DFT results

Y4P2Se3 in P-6m2 / DFT (LDA) / volume: 25.3 Å³ per atom
TiZr3HfN5 in Imm2 / PET-MAD-S 1.6 (machine-learned potential) / volume: 11.6 Å³ per atom
MoSeS in C2/m / PBE+D3(BJ) / volume: 18.6 Å³ per atom
In2AsSb in Pmn21 / PET-OMat-S (machine-learned potential) / volume: 32.9 Å³ per atom
Al2GaInP3As in Cm / GFN1-xTB (tight binding) / volume: 22.7 Å³ per atom
Al3Co6TaNi2 in Pmm2 / DFT-PBEsol / volume: 11.6 Å³ per atom
Al6P4SbAs in Cm / GFN1-xTB (tight binding) / volume: 21.8 Å³ per atom
L12 AuPd3 / PET-OMat-S (machine-learned potential) / volume: 15.9 Å³ per atom
ZrHfSe2Te2 in P2/m / r²SCAN+D3(BJ) / volume: 28.4 Å³ per atom
TiZrPbSrO6 in Pmm2 / DFT-PBE / volume: 13.9 Å³ per atom
TiSiC2 in P3m1 / DFT-PBE / volume: 11.8 Å³ per atom
CdPSe3 in R-3 / PET-OMat-S+D3(BJ) (machine-learned potential) / volume: 24.3 Å³ per atom
Ga2TeSe in P6_3mc / rev-vdW-DF2 / volume: 27.9 Å³ per atom
ZrSiO4 in I-4m2 / rigid-ion Morse (force field) (remark: doubtful: it relaxed to a cell whose proportions differ from the given one's by over 8%) / volume: 11.7 Å³ per atom; vs lab value: ZrSiO4 (I41/amd): volume 10.99 Å³/atom (diffraction)
CdYKN2 in P-4m2 / DFT-PBEsol / volume: 21.9 Å³ per atom
brucite-type H2ZnO2 / r²SCAN+D3(BJ)-ATM / volume: 8.0 Å³ per atom; vs lab value: H2ZnO2 (P212121): volume 10.66 Å³/atom (120 K, diffraction)
PbSi2Ge3 in Pmn2_1 / DFT-PBE / volume: 25.2 Å³ per atom
GaAlIn2P3As in Amm2 / WC / volume: 23.4 Å³ per atom
Bi4O4Cl3Br in Amm2 / MACE-MPA-0+D3(BJ) (machine-learned potential) / volume: 19.1 Å³ per atom
RuCo2 in P-3m1 / DFT-PBE / volume: 12.0 Å³ per atom
Al4P2AsSb in Pm / DFT-PBEsol / volume: 23.1 Å³ per atom
AlGa2Li3O6 in C2/m / SevenNet-0 (machine-learned potential) / volume: 8.9 Å³ per atom
MoTiSi2 in Pmn2_1 / SevenNet-l3i5 (machine-learned potential) / volume: 14.6 Å³ per atom
Hf2In2O7 in C2/m / DFT-PBE / volume: 15.5 Å³ per atom
NbPS in Immm / MACE-MPA-0 (machine-learned potential) / volume: 16.3 Å³ per atom; vs lab value: volume 16.08 Å³/atom (diffraction)
double perovskite WZnSr2O6 in P2_1/c / PET-OMAD-S (machine-learned potential) / volume: 12.4 Å³ per atom; vs lab value: volume 12.52 Å³/atom (diffraction)
alpha-InCuSe2 / DFT (LDA) / volume: 23.6 Å³ per atom; vs lab value: volume 24.26 Å³/atom (diffraction)
rock salt PbS / PET-MAD-S 1.6 (machine-learned potential) / volume: 26.8 Å³ per atom; vs lab value: volume 25.86 Å³/atom (120 K, diffraction)
Ti in P6/mmm / DFT (LDA) / volume: 15.9 Å³ per atom; vs lab value: Ti (P63/mmc): volume 17.64 Å³/atom (diffraction)
SnSiO4 in P-42_1m / rigid-ion Morse (force field) / volume: 10.1 Å³ per atom
Al4Ga3PAs6 in Cm / MACE-MPA-0 (machine-learned potential) / volume: 23.1 Å³ per atom
LaCoSi in P4/nmm / MACE-MPA-0 (machine-learned potential) / volume: 19.8 Å³ per atom